Simulation summary

When the neutral Mo vacancy in trigonal Ta2W3MoN6 [P3m1] (periodic cell with 48 atoms) is calculated with DFT-r2SCAN, the near-Fermi-level density of states (DOS, window half-width ≈ 0.4 eV) is 0.454 states/eV per atom. We ran DFT-r2SCAN on orthorhombic magnesium diazide (MgN6) [Fddd] and found that its average nearest-neighbor distance ⟨dNN⟩ is 1.291 Å, its cell parameter a is 6.696 Å, its lattice parameter b is 9.277 Å and its mean bond length at the Mg site for 8-fold coordination is 2.533 Å. We ran DFT-HSE06 on a W substitutional on vanadium in CsCl-type VRu (site fraction 1/16) and found that its near-Fermi-level density of states (DOS, window half-width ≈ 0.4 eV) is 0.857 states/eV per atom. When monoclinic BeZn8Te9 [Cm] (close dopant pair) is calculated with DFT-r2SCAN, the pair interaction energy (negative = attractive) is -0.004 eV. We ran MACE-MPA-0+D3(BJ) (machine-learned potential) on neutral Al on the Ga site in trigonal ordered Ga0.125Al0.875P [P3m1] (64 atoms per supercell, pure elements as reference) and found that its E_form is -0.33 eV. When neutral Pt on the Ge site (7-fold site) in rhombohedral Y2PtAl6Ge4 [R-3m] (52 atoms per supercell, pure elements as reference) is calculated with DFT-r2SCAN, the E_form is -1.18 eV. When neutral Li on the Tl site in rhombohedral Na2LiTlCl6 [R3] (40 atoms per supercell, pure elements as reference) is calculated with AM05 (remark: doubtful: it includes the strain energy of another functional's geometry), the E_form is 0.80 eV. When orthorhombic BaBi5 [Immm] is calculated with DFT-r2SCAN, the near-Fermi-level density of states (DOS, window half-width ≈ 0.2 eV) is 0.576 states/eV per atom. We ran MACE-MPA-0 (machine-learned potential) on an As substitutional on N (site 2 of 2) in trigonal Hf8Al2C3N3 [P-3m1] (site fraction 1/9) and found that its substitution energy E_sub is 3.66 eV. When the neutral Hg vacancy in tetragonal AgCuHgSnTe4 [I-4] (32 atoms per supercell, pure elements as reference) is calculated with PET-OMat-S+D3(BJ) (machine-learned potential), the E_form is 0.92 eV. We ran DFT-PBEsol on neutral Cu on the In site in rhombohedral copper indium ditelluride (CuInTe2) [R3m] (periodic cell with 28 atoms) and found that its near-Fermi-level density of states (DOS, window half-width ≈ 0.4 eV) is 0.261 states/eV per atom. When tetragonal hafnium(IV) oxide (HfO2) [P4_2/nmc] is calculated with M06-SX, the cell volume per atom is 11.0 Å^3/atom. As measured, HfO2 (P21/c) has a volume of 11.53 Å³/atom (diffraction). We ran DFT-PBEsol on the (100) surface of monoclinic B5P2AsSb2 [C2] (t_film = 7.7 Å) and found that its calculated smallest valence-to-conduction band gap at the same k-point is 0.250 eV. We ran DFT-PBEsol on tetragonal Ta3Mo2 [I4/mmm] and found that its near-Fermi-level density of states (DOS, window half-width ≈ 0.4 eV) is 0.879 states/eV per atom. We ran r²SCAN+D3(BJ) on the neutral S vacancy (site 3 of 3) in monoclinic NbPtS3Se [Pm] (periodic cell with 24 atoms) and found that its average outward displacement of the defect's nearest neighbors is -0.045 Å and its maximum host-atom displacement is 0.339 Å. When the (100) surface of orthorhombic CaHOF [Pmn2_1] (t_film = 7.0 Å) is calculated with DFT (LDA), the ionization potential is 6.34 eV. When tetragonal CrMn2Ni5 [I4/mmm] is calculated with PBEsol+SOC (remark: doubtful), the calculated bandgap energy is 0.00 eV. When α-zirconium monosilicide is calculated with DFT (LDA), the near-Fermi-level density of states (DOS, window half-width ≈ 0.2 eV) is 0.270 states/eV per atom. We ran DFT-HSE06 on the (110) surface of monoclinic CoCr2Se4 [C2/m] (t_film = 6.8 Å) (remark: doubtful: it includes the strain energy of another functional's geometry) and found that its surface energy per unit area is 0.67 J/m2. When a Cd substitutional on Mg in tetragonal Mg2Sc2Ag3Zn [P-4m2] (Cd doping level: 25%) is calculated with HSEsol, the near-Fermi-level density of states (DOS, window half-width ≈ 0.4 eV) is 0.462 states/eV per atom. When the (010) surface of In5P2As2Sb [Cm] (6.5 Å film) is calculated with HISS, the EA is 4.32 eV. We ran r²SCAN+rVV10 on Co substituting for Ni in Sc3Ni2Ga [P4/mmm] (1 in 8) and found that its near-Fermi-level density of states (DOS, window half-width ≈ 0.4 eV) is 0.616 states/eV per atom. When a sheet of AsP [C2/m] (3 layers) is calculated with rVV10, the EA is 4.53 eV. When the (11-20) surface of trigonal TlNiGaF6 [P312] (t_film = 10.4 Å) is calculated with SOGGA (remark: doubtful: it includes the strain energy of another functional's geometry), the surface energy per unit area is 0.44 J/m2.